tetragonal barium tetrafluorostannate / PBE+D3 / volume 17.9 Å³/atom
Ni6InSnBiSb (Pmm2) / GGA-PBEsol / volume 15.5 Å³/atom
Rh2CoNi2Al5 (C2/m, #12) / GGA-PBEsol / volume 12.3 Å³/atom
Y4As2Se3 (P-6m2) / LDA / volume 26.0 Å³/atom
nitratine (NaNO3) (R-3c) / GGA-PBE / volume 13.1 Å³/atom [measured: volume = 12.69 Å³/atom (diffraction)]
Sc2CO (R-3m) / SevenNet-l3i5 (machine-learned potential) / volume 12.1 Å³/atom
Cd8Se3STe4 (P3m1) / Stillinger-Weber (force field) / volume 30.3 Å³/atom
copper (Cu) / GGA-PBE / volume 12.1 Å³/atom [measured: volume = 11.81 Å³/atom (diffraction)]
InAlS3 (R3c, #161) / GGA-PBEsol / volume 19.2 Å³/atom
WCoCuAl (P4mm, #99) / MACE-MPA-0 (machine-learned potential) (remark: doubtful: it relaxed to a cell whose proportions differ from the given one's by over 8%) / volume 13.0 Å³/atom
Ga3Al2PAs4 (Cm) / GGA-PBE / volume 23.1 Å³/atom
Zn3SSeTe (P3m1, #156) / Stillinger-Weber (force field) / volume 23.9 Å³/atom
Sc2AsPO8 (I-4m2) / r²SCAN / volume 11.0 Å³/atom
Mg3Al2Si3N8 (Pm, #6) / LDA / volume 10.4 Å³/atom
Cs2H4AsPO8 (Pm, #6) / MACE-MPA-0 (machine-learned potential) / volume 16.0 Å³/atom
Ga3AlAs2P2 (Cm, #8) / r²SCAN / volume 21.5 Å³/atom